Calculated properties

Ag2BiNi2V2O8(AsO4) (#15)
functional: r2SCAN+U
energy of formation: -1.59 eV per atom

La2AgSn3 (#156)
functional: DFT (r2SCAN)
energy of formation: -0.65 eV per atom

perovskite MnSnO3 (#62)
functional: r2SCAN+U
energy of formation: -1.96 eV per atom

YZrB4 (#191)
functional: DFT (r2SCAN)
energy of formation: -0.85 eV per atom

(NO)(BF4) (#19)
functional: r2SCAN+D3
energy of formation: -2.05 eV per atom

PbSe4 (#19)
functional: r2SCAN+rVV10
energy of formation: -0.24 eV per atom

Ca6La6ScGa6Al6Hf6SbO48 (#148)
functional: DFT (r2SCAN)
energy of formation: -3.28 eV per atom

Sr2CrVO6 (#225)
functional: r2SCAN+U
energy of formation: -2.87 eV per atom

SnNb2O5F (#25)
functional: DFT (r2SCAN)
energy of formation: -2.49 eV per atom

V3Mn3Si2 (#155)
functional: DFT (r2SCAN)
energy of formation: -0.41 eV per atom

BaCa4Se5 (#166)
functional: r2SCAN+rVV10
energy of formation: -2.32 eV per atom

Nb2In7N (#166)
functional: DFT-PBEsol
energy of formation: -0.25 eV per atom

Mg7ZnO8 (#225)
functional: hybrid DFT (HSE06)
energy of formation: -2.63 eV per atom

K5Se3 (I4/m)
functional: r2SCAN+rVV10
energy of formation: -1.26 eV per atom

K15NaNi8O16 (#123)
functional: r2SCAN+U
energy of formation: -1.28 eV per atom

BeBr2 (#137)
functional: r2SCAN+rVV10
energy of formation: -1.12 eV per atom
measured: BeBr2 (Ibam): formation enthalpy = -88.4 kcal/mol (298 K)

LiIn2 (Immm)
functional: DFT (r2SCAN)
energy of formation: -0.22 eV per atom

Mg4RhCu6P6 (#229)
functional: DFT-PBEsol
energy of formation: -0.38 eV per atom

Sc3SiSe2 (#15)
functional: DFT (r2SCAN)
energy of formation: -1.54 eV per atom

MoAlGe2 (P42/mnm)
functional: DFT (r2SCAN)
energy of formation: 0.01 eV per atom

La3AgIn2Te8 (#122)
functional: DFT (r2SCAN)
energy of formation: -1.13 eV per atom

YOF (P21/m)
functional: DFT (r2SCAN)
energy of formation: -4.18 eV per atom
measured: YOF (R-3m): formation enthalpy = -1235 kJ/mol (powder, 298 K, oxide melt drop solution calorimetry)

Re2B3 (R-3m)
functional: r2SCAN+rVV10
energy of formation: -0.28 eV per atom

Dy6MgSc2HfS14 (#6)
functional: r2SCAN+rVV10
energy of formation: -2.26 eV per atom